Simulation summary

Q: What does r2SCAN+SOC give for trigonal Ir7Rh2 (P-31m)?
A: The electronic density of states near the Fermi level (within about 0.2 eV) is 0.968 states/eV per atom.

Q: What does HSE06 give for rhombohedral Ra2LaSbO6 (R-3) (+0.75% axial strain in the [11-20] direction)?
A: The calculated band-gap energy is 5.55 eV.

Q: What does PET-OMat-S (machine-learned potential) give for orthorhombic Ti2TaSn (Cmcm) (remark: without LO-TO splitting)?
A: The highest-frequency Γ mode without LO–TO splitting is 281 1/cm.

Task: estimate the r²SCAN result for tetragonal ScZr4TaSi4 (P4/m).
Answer: electronic density of states near the Fermi level (within about 0.2 eV) 0.741 states/eV per atom

Task: estimate the RPA@r2SCAN result for SiTeS (I212121).
Answer: ΔE_mix vs. I-42d SiS2 and I-42d SiTe2 41.58 meV atom⁻¹

Q: What does PET-OMat-S (machine-learned potential) give for orthorhombic LaZrC (Pmmn)?
A: The average volume per atom is 22.7 Å³/atom.

Task: estimate the r2SCAN+rVV10 result for monoclinic Ca3CoO6 (C2/m).
Answer: magnetic moment per atom 0.30 μB per atom

Task: estimate the GGA-PBEsol result for tetragonal NaCuC2 (P4/mmm) ((110) biaxial strain, ε = +2%).
Answer: lowest optical phonon frequency at Γ (imaginary shown as negative) 92.51 1/cm

Q: What does HSE06 give for chalcopyrite copper indium sulfide ((001) biaxial strain, ε = -1.5%)?
A: The calculated band-gap energy is 1.21 eV.
In experiments on unstrained CuInS2 (chalcopyrite, I-42d), the band gap is 1.6 eV (single crystal, optical absorption).

Task: estimate the PET-OMat-S (machine-learned potential) result for tetragonal CaAuGaAl2 (I4mm).
Answer: lowest optical phonon frequency at Γ (imaginary shown as negative) 89.56 1/cm

Task: estimate the DSH result for LuHAt2 (P63/mmc).
Answer: calculated band-gap energy 3.87 eV

Task: estimate the r²SCAN result for AuAg4 (Immm).
Answer: lowest optical phonon frequency at Γ (imaginary shown as negative) 51.32 1/cm

Task: estimate the TASK result for monoclinic In2Ga2Se3Te (Cm) (+2% (100) biaxial strain, out-of-plane dimension fixed).
Answer: calculated band-gap energy 1.24 eV

Task: estimate the OFR2 result for CaYIr4 (F-43m).
Answer: ΔEf -0.67 eV/atom

Q: What does GGA-PBEsol give for tetragonal Co3GeAl2 (P4/mmm)?
A: The electronic density of states near the Fermi level (within about 0.2 eV) is 0.486 states/eV per atom, the spin polarization ratio near the Fermi energy is 39.77 %, the polycrystalline shear modulus in the Voigt-Reuss-Hill approximation is 86.89 GPa, the E_VRH is 226.4 GPa, the second-order elastic constant C11 is 269.7 GPa and the second-order elastic constant C12 is 159.0 GPa.

Q: What does r2SCAN+D3(BJ) give for monoclinic ScSeF (C2/m) (remark: without LO-TO splitting)?
A: The highest-frequency Γ mode without LO–TO splitting is 391 1/cm.